Calculated properties

LuAsS2 (space group Cm)
functional: PET-MAD-S 1.6+D3(BJ) (machine-learned potential)
cell volume per atom: 25.1 Å3/atom

GeSe2 (space group I4/mcm), on the lattice of PbSe2
functional: r2SCAN meta-GGA
average distance from each atom to its closest neighbor: 2.670 angstrom
average distance from the Ge site to its 8 nearest neighbors: 3.199 angstrom

lime (CaO)
functional: DFT (PBEsol)
remark: without LO-TO splitting
maximum zone-center phonon frequency (no LO-TO splitting): 277 cm^-1
experimental value: highest zone-centre phonon 311 cm⁻¹

SrSn2 (space group P-3m1)
functional: r2SCAN meta-GGA
compression modulus: 38 GPa

ordered La3CuSi0.5Ge0.5Se7 (space group P3), uniaxial strain ∥ [1-100]: -3.6%, transverse dimensions constant
functional: r²SCAN0
calculated Eg: 3.26 eV

Hf3SnC (space group Pm-3m)
functional: LAK
calculated Eg: 0.00 eV

ordered Ba0.5Sr0.5CaSb (space group I4mm)
functional: HISS+SOC
cell volume per atom: 36.3 Å3/atom

SnSi3Ge3C (space group Cm)
functional: BEEF-vdW
ΔHf: 0.31 eV atom⁻¹

InGaSe2I2 (space group Cm), +1.5% biaxial strain in the (010) plane
functional: r²SCAN+D3(BJ)
cell volume per atom: 34.4 Å3/atom

ordered Ta0.75Nb0.25W1.5Mo0.5 (space group Immm)
functional: rVV10
remark: doubtful: it includes the strain energy of another functional's geometry
ΔHf: -0.07 eV atom⁻¹

ZrNbAlC (space group P-3m1)
functional: r2SCAN meta-GGA
length of lattice vector a: 3.217 angstrom
unit cell dimension c: 14.22 angstrom
crystal density: 5.813 g/cm3
average distance from each atom to its closest neighbor: 2.403 angstrom

TaRh2Zn (space group I4/mmm)
functional: SCAN+rVV10
calculated Eg: 0.00 eV